First-principles data

[MACE-MPA-0 (machine-learned potential)] CoFe7 (space group P2/m): lowest ω_opt(Γ) (< 0 if imaginary) = 114.9 1/cm
[DFT (r2SCAN)] ordered Mg0.75Cd0.25Se0.5Te0.5 (space group Pmmm): V/N = 24.1 A^3/atom
[MS2] CsCl-type BrTl (remark: without LO-TO splitting): highest phonon wavenumber at q = 0 (without LO–TO splitting) = 36 1/cm; vs measured: zone-centre TO phonon = 43 cm⁻¹ (infrared reflectivity oscillator fit)
[MACE-MPA-0+D3(BJ) (machine-learned potential)] Br2CuI2In (space group P2/m): V/N = 29.6 A^3/atom
[HSE06@PBE] zinc-blende GaN (space group F-43m): computed E_g = 3.03 eV; vs measured: band gap = 3.3 eV (zincblende, 0 K, direct)
[EAM (force field)] Al4Mg3 (space group C2/m), +2% equibiaxial strain in (001) (remark: doubtful: it relaxed to a cell whose proportions differ from the given one's by over 8%): strain energy = 3.640 meV/atom, ⟨σ_∥⟩ (tension positive) = 1.526 GPa
[DFT (PBE)] CuTlO2 (space group P63/mmc), at 12 GPa (remark: doubtful): average DOS within approximately ±0.2 eV of the Fermi level = 0.210 states/eV per atom
[DFT (PBE)] K2AuSbCl6 (space group Fm-3m): V/N = 31.2 A^3/atom
[DFT (PBEsol)] ordered Ge0.1Si0.9 (space group R3m), uniaxial strain ε = +2% along [1-100] (remark: doubtful: the k-points may have missed a band edge, or a crossing of bands): effective mass of electrons = 0.28 m_0
[SevenNet-l3i5 (machine-learned potential)] CrN3NbW (space group R32) (remark: without LO-TO splitting): highest phonon wavenumber at q = 0 (without LO–TO splitting) = 565 1/cm
[DFT (PBEsol)] CdSiSb2 (space group P4/mmm), on the lattice of ZnSiSb2: average DOS within approximately ±0.2 eV of the Fermi level = 0.469 states/eV per atom
[PBEsol+D3(BJ)] ordered Ga0.5In0.5N (space group Cm) (remark: doubtful: it includes the strain energy of another functional's geometry): formation enthalpy = -0.28 eV per atom
[DFT (PBE)] Ni2OsSn7 (space group Fmm2): maximum atom-resolved spin moment = 0.000 μ_B
[DFT (PBEsol)] spinel MnO4V2 (remark: not the ground state): crystal density = 4.933 g/cc, average nearest-neighbour interatomic distance = 1.991 angstrom, unit-cell edge length a = 8.409 angstrom, V-site bond length averaged over the 6 nearest neighbours = 2.014 angstrom; vs measured: density = 4.76 g/cm³ (cubic spinel, pycnometry), a = 8.522 Å (cubic spinel, 298 K)
[DFT (PBEsol)] AlAsBiIn (space group Pmm2): bulk modulus K = 49 GPa
[DFT (r2SCAN)] GaSb, uniaxial strain ε = +1.6% along [001]: V/N = 29.1 A^3/atom
[DFT (PBEsol)] KNaO3Ti (space group C2/c), uniaxial strain ε = +1.5% along [010] (remark: doubtful): effective mass of electrons = 3.53 m_0
[DFT (PBE)] ordered Sr0.5Ca0.5HfO3 (space group P4/mmm), under an applied pressure of 6 GPa: unit-cell edge length a = 5.761 angstrom, c-axis lattice parameter = 4.073 angstrom, crystal density = 7.131 g/cc, average nearest-neighbour interatomic distance = 2.205 angstrom, distance from hafnium to the closest atom in its first coordination shell = 2.037 angstrom, largest Hf–ligand distance in the first coordination shell = 2.037 angstrom
[DFT (r2SCAN)] Mo: average DOS within approximately ±0.2 eV of the Fermi level = 0.561 states/eV per atom, avg. Fermi velocity v_F = 8.299 10⁵ m/s, arithmetic mean of the Voigt and Reuss shear moduli = 123.8 GPa, Hill Young's modulus E_H = 322.4 GPa, C11 = 489.6 GPa, C12 = 162.9 GPa; vs measured: shear modulus = 116 GPa (bcc), Young's modulus = 343 GPa (298 K, wire), C11 = 440.8 GPa (single crystal, 298 K, adiabatic), C12 = 176 GPa (single crystal, 293 K, ultrasonic)
[DFT (PBE)] BaO6PbTi2 (space group Pmm2), (100) biaxial strain, ε_∥ = +3%, ε_⊥ = 0: average nearest-neighbour interatomic distance = 2.027 angstrom, distance from titanium to the closest atom in its first coordination shell = 1.740 angstrom, largest Ti–ligand distance in the first coordination shell = 2.090 angstrom
[DFT (r2SCAN)] Al2BN4Sc (space group P3m1): formation enthalpy = -1.22 eV per atom
[DFT (r2SCAN)] VOCl, sheet (remark: doubtful: the gap is so narrow that the bands may be crossed or inverted): computed E_g = 0.12 eV
[DFT (r2SCAN)] Ag2CO3 (space group P21/m): unit-cell edge length a = 3.174 angstrom, cell length b = 9.658 angstrom, c-axis lattice parameter = 4.906 angstrom, crystal density = 6.101 g/cc, average nearest-neighbour interatomic distance = 1.599 angstrom, lattice parameter β (conventional cell) = 93.60 deg; vs measured: a = 4.852, b = 9.549, c = 3.254 Å (295 K, synchrotron X-ray powder diffraction, on the paper's own axes), density = 6.077 g/cm³ (given as specific gravity)
[DFT (PBEsol)] LiO4Re (space group Fd-3m): computed E_g = 4.02 eV